## MgBiSe2Br in C2/m
DFT (r2SCAN) results
calculated density: 5.844 g/cc
avg. NN distance r_NN: 2.700 Å
a: 13.21 Å
cell length b: 4.033 Å
unit-cell parameter c: 10.05 Å
∠(a, c) of the conventional cell: 90.38 °

## TeS₃ in R3̄c
DFT (r2SCAN) results
calculated density: 4.292 g/cc
avg. NN distance r_NN: 2.659 Å
a: 6.710 Å
unit-cell parameter c: 13.32 Å
mean distance d_avg of the 2 nearest atoms from the S site: 2.659 Å

## K₂NaNbO₄ in I4̄
DFT-PBEsol results
calculated density: 2.826 g/cc
avg. NN distance r_NN: 2.113 Å
a: 5.729 Å
unit-cell parameter c: 9.240 Å
mean distance d_avg of the 4 nearest atoms from the Nb site: 1.856 Å

## In₅As₄Sb in R3m
DFT (r2SCAN) results
calculated density: 5.546 g/cc
avg. NN distance r_NN: 2.660 Å
a: 4.383 Å
unit-cell parameter c: 53.74 Å
mean distance d_avg of the 4 nearest atoms from the As site: 2.664 Å

## Na₂LiSbS₄ in P4̄2m
DFT (r2SCAN) results
calculated density: 1.712 g/cc
avg. NN distance r_NN: 2.492 Å
a: 6.883 Å
unit-cell parameter c: 6.200 Å
mean distance d_avg of the 4 nearest atoms from the Sb site: 2.336 Å

## C₂Si₃ in Cm
DFT (r2SCAN) results
calculated density: 3.029 g/cc
avg. NN distance r_NN: 1.823 Å
a: 10.38 Å
cell length b: 2.780 Å
unit-cell parameter c: 9.245 Å
∠(a, c) of the conventional cell: 117.1 °

## YAgTe2 in P-421m
DFT (r2SCAN) results
calculated density: 6.266 g/cc
avg. NN distance r_NN: 2.931 Å
a: 7.164 Å
unit-cell parameter c: 4.668 Å
mean distance d_avg of the 5 nearest atoms from the Te site: 3.007 Å
expt.: density 6.45 g/cm³ (tetragonal, AgGdTe2 type, X-ray), a = 7.126 Å

## NaSe in Cmce
DFT-PBEsol results
calculated density: 3.630 g/cc
avg. NN distance r_NN: 2.728 Å
a: 8.161 Å
cell length b: 8.607 Å
unit-cell parameter c: 5.312 Å
mean first-shell distance at the Se site: 2.496 Å
expt.: NaSe (Li2O2 type, P63/mmc): density 3.35 g/cm³

## Au₃Hg₂ in I4/mmm
DFT (r2SCAN) results
calculated density: 17.22 g/cc
avg. NN distance r_NN: 2.959 Å
a: 3.049 Å
mean distance d_avg of the 12 nearest atoms from the Hg site: 3.017 Å

## B2 CoGa in Pm-3m, +2% uniaxial strain along [001]
DFT (r2SCAN) results
calculated density: 9.259 g/cc
avg. NN distance r_NN: 2.466 Å
distance from gallium to the closest atom in its first coordination shell: 2.466 Å
maximum first-shell Ga–neighbour separation r_max: 2.466 Å
average Poisson strain: -0.835 %

## CuBS₂ in P2₁
DFT-PBEsol results
calculated density: 3.792 g/cc
avg. NN distance r_NN: 1.922 Å
a: 3.911 Å
cell length b: 4.635 Å
unit-cell parameter c: 6.691 Å
∠(a, c) of the conventional cell: 90.64 °

## VPtGa in F-43m
DFT (r2SCAN) results
calculated density: 10.48 g/cc
avg. NN distance r_NN: 2.532 Å
a: 5.848 Å
mean distance d_avg of the 4 nearest atoms from the V site: 2.532 Å

## BaTcN3 in Cmcm
DFT (r2SCAN) results
calculated density: 5.672 g/cc
avg. NN distance r_NN: 1.820 Å
a: 4.261 Å
cell length b: 13.10 Å
unit-cell parameter c: 5.817 Å
mean distance d_avg of the 4 nearest atoms from the Tc site: 1.899 Å

## CdSnS₃ in Pnma
DFT (r2SCAN) results
calculated density: 5.026 g/cc
avg. NN distance r_NN: 2.539 Å
a: 6.623 Å
cell length b: 9.774 Å
unit-cell parameter c: 6.682 Å
mean distance d_avg of the 6 nearest atoms from the Cd site: 2.862 Å

## Cs₂HSeI in P2₁/m
DFT (r2SCAN) results
calculated density: 3.557 g/cc
avg. NN distance r_NN: 2.688 Å
a: 7.665 Å
cell length b: 5.628 Å
unit-cell parameter c: 10.33 Å
∠(a, c) of the conventional cell: 97.94 °

## B₂PAs in Pmc2₁
DFT (r2SCAN) results
calculated density: 4.190 g/cc
avg. NN distance r_NN: 1.985 Å
a: 3.276 Å
cell length b: 5.678 Å
unit-cell parameter c: 5.434 Å
mean distance d_avg of the 4 nearest atoms from the B site: 2.018 Å

## TiSi in P4/mmm
DFT (r2SCAN) results
calculated density: 4.155 g/cc
avg. NN distance r_NN: 2.722 Å
a: 2.763 Å
unit-cell parameter c: 11.93 Å
mean distance d_avg of the 12 nearest atoms from the Si site: 2.730 Å
expt.: TiSi (yeite, FeB type, Pnma): density 4.24 g/cm³ (single crystal, calculated from EBSD cell and empirical formula)

## Na₂AgP in Cmcm
DFT (r2SCAN) results
calculated density: 3.573 g/cc
avg. NN distance r_NN: 2.703 Å
a: 8.618 Å
cell length b: 7.149 Å
unit-cell parameter c: 5.577 Å
mean distance d_avg of the 2 nearest atoms from the P site: 2.438 Å

## BaSrCd₂Zn₂ in P3̄m1
DFT (r2SCAN) results
calculated density: 5.492 g/cc
avg. NN distance r_NN: 3.039 Å
a: 4.833 Å
unit-cell parameter c: 8.677 Å
mean distance d_avg of the 3 nearest atoms from the Cd site: 2.790 Å

## Y₂Ag₂Se₃S in Cm
hybrid DFT (HSE06) results
calculated density: 5.380 g/cc
avg. NN distance r_NN: 2.650 Å
a: 15.28 Å
cell length b: 4.167 Å
unit-cell parameter c: 7.140 Å
∠(a, c) of the conventional cell: 115.9 °

## K₂EuCdBiSb in I2₁2₁2₁
DFT-PBEsol results
calculated density: 5.250 g/cc
avg. NN distance r_NN: 3.271 Å
a: 7.086 Å
cell length b: 7.091 Å
unit-cell parameter c: 16.95 Å
mean distance d_avg of the 12 nearest atoms from the Eu site: 3.520 Å

## Co2FeCu7 in Pm
DFT-PBEsol results
calculated density: 9.240 g/cc
avg. NN distance r_NN: 2.463 Å
a: 4.348 Å
cell length b: 2.495 Å
unit-cell parameter c: 10.35 Å
∠(a, c) of the conventional cell: 98.12 °

## ScLiSSe in R3m
hybrid DFT (HSE06) results
calculated density: 3.193 g/cc
avg. NN distance r_NN: 2.475 Å
a: 3.807 Å
unit-cell parameter c: 20.25 Å
mean distance d_avg of the 4 nearest atoms from the Li site: 2.554 Å

## MnFe₂Si in Fm3̄m, uniaxial [001] strain of +1.5%
DFT-PBEsol results
calculated density: 7.685 g/cc
avg. NN distance r_NN: 2.391 Å
distance from silicon to the closest atom in its first coordination shell: 2.391 Å
maximum first-shell Si–neighbour separation r_max: 2.391 Å
average Poisson strain: -0.706 %

## TiPt₂In in Fm3̄m
DFT (r2SCAN) results
calculated density: 13.73 g/cc
avg. NN distance r_NN: 2.790 Å
a: 6.442 Å
mean distance d_avg of the 8 nearest atoms from the Pt site: 2.790 Å

## In₃Ga₅As₈ in R3m
DFT (r2SCAN) results
calculated density: 5.391 g/cc
avg. NN distance r_NN: 2.485 Å
a: 4.124 Å
unit-cell parameter c: 81.11 Å
mean distance d_avg of the 4 nearest atoms from the As site: 2.530 Å

## half-Heusler TaPtGa
DFT (r2SCAN) results
calculated density: 13.59 g/cc
avg. NN distance r_NN: 2.606 Å
a: 6.018 Å
mean distance d_avg of the 4 nearest atoms from the Ta site: 2.606 Å

## GaAlO₃ in R3c
DFT (r2SCAN) results
calculated density: 5.301 g/cc
avg. NN distance r_NN: 1.880 Å
a: 4.879 Å
unit-cell parameter c: 13.19 Å
mean distance d_avg of the 6 nearest atoms from the Ga site: 2.000 Å

## CaLaSe2 in P4/mmm
DFT (r2SCAN) results
calculated density: 5.091 g/cc
avg. NN distance r_NN: 3.014 Å
a: 4.262 Å
unit-cell parameter c: 6.050 Å
mean distance d_avg of the 6 nearest atoms from the La site: 3.018 Å

## AgCuAl2S2Te2 in C2
DFT (r2SCAN) results
calculated density: 4.696 g/cc
avg. NN distance r_NN: 2.416 Å
a: 8.195 Å
cell length b: 11.23 Å
unit-cell parameter c: 5.775 Å
∠(a, c) of the conventional cell: 133.6 °

## RhIr₄Al₅ in P4/mmm
DFT (r2SCAN) results
calculated density: 12.51 g/cc
avg. NN distance r_NN: 2.583 Å
a: 2.990 Å
unit-cell parameter c: 14.96 Å
mean distance d_avg of the 8 nearest atoms from the Ir site: 2.594 Å

## La₃ScO in Pm3̄m
DFT (r2SCAN) results
calculated density: 5.887 g/cc
avg. NN distance r_NN: 2.776 Å
a: 5.127 Å
mean distance d_avg of the 12 nearest atoms from the Sc site: 3.625 Å